crystal	symmetry	functional	formation energy [eV atom⁻¹]	experiment
orthorhombic PaRu<sub>2</sub>Y<sub>2</sub>	Fdd2	DFT (r2SCAN)	-0.52	-
rhombohedral C<sub>4</sub>Cd<sub>3</sub>Ti<sub>7</sub>	R-3m	DFT (r2SCAN)	-0.66	-
hexagonal ordered BaAlGe<sub>0.75</sub>Si<sub>0.25</sub>	P6<sub>3</sub>/mmc	r²SCAN+rVV10	-0.56	-
orthorhombic trisodium nitride	Pnma	DFT (r2SCAN)	0.22	-
rhombohedral InMo<sub>3</sub>Se<sub>8</sub>Tc<sub>3</sub>	R3	r²SCAN+rVV10	-0.62	-
cubic Ti<sub>2</sub>WZn	Fm-3m	DFT (r2SCAN)	-0.08	-
rhombohedral FHf<sub>2</sub>InN<sub>4</sub>Na<sub>2</sub>	R-3m	hybrid DFT (HSE06)	-1.40	-
tetragonal AgTe<sub>2</sub>Y	P-42<sub>1</sub>m	r²SCAN+rVV10	-1.08	-
monoclinic Gd<sub>3</sub>O<sub>12</sub>SrTi<sub>4</sub>	Pm	DFT (r2SCAN)	-3.48	-
tetragonal strontium hafnium oxide	P4mm	PBE0	-3.44	SrHfO3 (Pnma): formation enthalpy -1784 kJ/mol (298 K, Kubaschewski's thermochemical tables)
tetragonal AsIrLa	I4<sub>1</sub>md	DFT (r2SCAN)	-1.18	-
Al2TeO6	P42/mnm	DFT (r2SCAN)	-2.38	-